Computed values

Compound; Symmetry; measured; Theory; Remark; Highest Γ-point phonon frequency [cm⁻¹]
ScSe2; P-1; -; r²SCAN+rVV10; without LO-TO splitting; 305
chalcopyrite-type BeSiP2; -; -; DFT (r2SCAN); without LO-TO splitting; 595
BaCuTeO6; P312, no. 149; -; DFT (r2SCAN); without LO-TO splitting; 695
MnMo2O8; P-1, no. 2; -; r²SCAN+U+rVV10; without LO-TO splitting; 1043
Bi3SbSe6; P21/m, no. 11; -; r²SCAN+rVV10; without LO-TO splitting; 205
Ca2Al2SiO7; P21; -; DFT (r2SCAN); without LO-TO splitting; 1014
CoCrWO6; P42nm; -; r²SCAN+U; without LO-TO splitting; 861
C12H16Br2N2Na2O7S2; C2, no. 5; -; r²SCAN+rVV10; without LO-TO splitting; 3715
Sn3Te2S; Immm, no. 71; -; r²SCAN+rVV10; "has imaginary modes; without LO-TO splitting"; 156
Ca3Zr3WN8; R-3m, no. 166; -; DFT (r2SCAN); "has imaginary modes; without LO-TO splitting"; 699
ordered W0.25Mo0.75Se2; P-6m2, no. 187; -; r²SCAN+rVV10; without LO-TO splitting; 355
spinel MnIn2O4; -; -; r²SCAN+U; without LO-TO splitting; 589
LuRuO4; P21/c; -; DFT (r2SCAN); without LO-TO splitting; 766
Ba3IrO6; Fm-3m; -; DFT (r2SCAN); "has imaginary modes; without LO-TO splitting"; 777
SrIr2B2; Fddd, no. 70; -; DFT (r2SCAN); without LO-TO splitting; 796
Ba2(PO4)I; P21/c, no. 14; -; DFT (r2SCAN); without LO-TO splitting; 1096
ScAuGe; F-43m; -; DFT (r2SCAN); without LO-TO splitting; 228
Ag2PdSnF8; P-1; -; DFT (r2SCAN); without LO-TO splitting; 578
bismutocolumbite (BiNbO4); -; highest zone-centre phonon 894 cm⁻¹ (powder, Raman scattering at room temperature); DFT (r2SCAN); without LO-TO splitting; 882
HgCdSe2; Cm; -; r²SCAN+rVV10; without LO-TO splitting; 189
Y4Te2SeS4; C2/m, no. 12; -; r²SCAN+rVV10; without LO-TO splitting; 324
ordered Mg0.4Cd0.6Te0.2S0.8; I-4m2, no. 119; -; r²SCAN+rVV10; without LO-TO splitting; 365
BaCoSbO5; C2/c, no. 15; -; r²SCAN+U; "has imaginary modes; without LO-TO splitting"; 793
Ti3GeO7; P21/m, no. 11; -; r²SCAN+U; "has imaginary modes; without LO-TO splitting"; 860